Calculated properties

L12 ScAl3 (Pm-3m, No. 221) was studied in PBEsol, where its volume equals 16.8 Å^3/atom.

Ta (Im-3m) was studied in optB88-vdW, where its volume equals 18.2 Å^3/atom. In experiments on it, the volume is 18.01 Å³/atom (diffraction).

β-HGaO2 was studied in PET-OMat-S (machine-learned potential), where its volume equals 8.3 Å^3/atom. When HGaO2 (Pnma) is measured, the volume is 8.21 Å³/atom (303 K, diffraction).

Within PET-MAD-S 1.6+D3(BJ) (machine-learned potential), rock-salt SrTe (Fm-3m) (-1% uniaxial strain along [001]) is found to have a volume of 36.4 Å^3/atom.

TaC2 (P6/mmm, No. 191) was studied in PET-OMAD-S (machine-learned potential), where its volume equals 8.8 Å^3/atom.

NiSi2 (Fm-3m, No. 225) (at 20 GPa) was studied in PBEsol, where its volume equals 11.8 Å^3/atom. Measurements on NiSi2 (Fm-3m) at ambient pressure find a volume of 13.17 Å³/atom (diffraction).

Within PBE, PtTe (P-6m2, No. 187) is found to have a volume of 23.4 Å^3/atom. As measured, PtTe (P63/mmc) has a volume of 19.93 Å³/atom (diffraction).

Within PET-OMat-S (machine-learned potential), BN (F-43m) (+1.5% uniaxial strain along [110]) is found to have a volume of 6.0 Å^3/atom. Experiment gives unstrained BN (F-43m) a volume of 5.91 Å³/atom (diffraction).

CsCl-type MgLa (uniaxial [001] strain of -2%) was studied in PBE, where its volume equals 31.0 Å^3/atom. As measured, unstrained MgLa (Pm-3m) has a volume of 31.17 Å³/atom (diffraction).

Within PBE, TaMoW2 (P4/mmm, No. 123) is found to have a volume of 16.5 Å^3/atom.

Within PET-MAD-S 1.6 (machine-learned potential), rock-salt CaO (at 10 GPa) is found to have a volume of 12.8 Å^3/atom. Measurements on CaO (Fm-3m) at ambient pressure find a volume of 13.92 Å³/atom (298 K, diffraction).

α-Mg3Sb2 was studied in MACE-MPA-0 (machine-learned potential), where its volume equals 27.0 Å^3/atom. Experimentally, it has a volume of 26.18 Å³/atom (diffraction).

HfNiSi (F-43m, No. 216) was studied in PBEsol, where its volume equals 15.6 Å^3/atom.

Nb3In (Fm-3m, No. 225) was studied in PBE, where its volume equals 19.0 Å^3/atom. In the lab, Nb3In (Pm-3n) shows a volume of 18.64 Å³/atom (diffraction).

3R-CaSi2 (R-3m) was studied in PBEsol, where its volume equals 21.9 Å^3/atom. In the lab, CaSi2 (P-3m1) shows a volume of 22.25 Å³/atom (diffraction).

GaAl2P2As (I-4m2, No. 119) was studied in PET-OMAD-S (machine-learned potential), where its volume equals 21.1 Å^3/atom.

Within r2SCAN, B19 WIr (Pmma) (-0.75% biaxial strain in the (001) plane) is found to have a volume of 14.7 Å^3/atom. Measurements on unstrained WIr (Pmma) find a volume of 14.78 Å³/atom (diffraction).

delafossite CuGaO2 (R-3m, No. 166) was studied in LDA, where its volume equals 10.5 Å^3/atom. When it is measured, the volume is 11.32 Å³/atom (diffraction).

nickeline (NiAs) (P63/mmc) was studied in PBE, where its volume equals 14.6 Å^3/atom. As measured, it has a volume of 14.07 Å³/atom (diffraction).

Within r2SCAN, rock-salt NbC (Fm-3m, No. 225) is found to have a volume of 11.3 Å^3/atom. When it is measured, the volume is 11.16 Å³/atom (diffraction).

Within PBEsol, Li8Te3O (Pm-3m, No. 221) is found to have a volume of 18.1 Å^3/atom.

Within PBEsol, Na (P63/mmc) is found to have a volume of 36.4 Å^3/atom. As measured, it has a volume of 37.81 Å³/atom (5 K, diffraction).

alpha-Ti (P6_3/mmc, No. 194) was studied in EAM (force field), where its volume equals 17.9 Å^3/atom. When it is measured, the volume is 17.64 Å³/atom (diffraction).

Within PBE, TiWN (P3m1, No. 156) is found to have a volume of 12.3 Å^3/atom.